Within r2SCAN meta-GGA, La2YSn7 (Cmmm) is found to have a volume of 28.3 Å³ per atom.
Within r2SCAN+rVV10, AsInK (C2/m) is found to have a volume of 30.5 Å³ per atom.
Within r2SCAN meta-GGA, Cu3InLa4 (Pmm2) is found to have a volume of 26.7 Å³ per atom.
Within r2SCAN meta-GGA, La2MnS6Sc (P21/c) is found to have a volume of 22.0 Å³ per atom.
Within r2SCAN meta-GGA, AlCaPdSi2 (I-4m2) is found to have a volume of 17.6 Å³ per atom.
Within r2SCAN+rVV10, chalconatronite (Na2Cu(CO3)2·3H2O) is found to have a volume of 9.8 Å³ per atom. When it is measured, the volume is 10.18 Å³/atom (293 K, diffraction).
Fe8IrNb3 (R3m) was studied in r2SCAN meta-GGA, where its volume equals 13.3 Å³ per atom.
Sc3CoAl3Si2 (P-62m) was studied in r2SCAN meta-GGA, where its volume equals 16.4 Å³ per atom.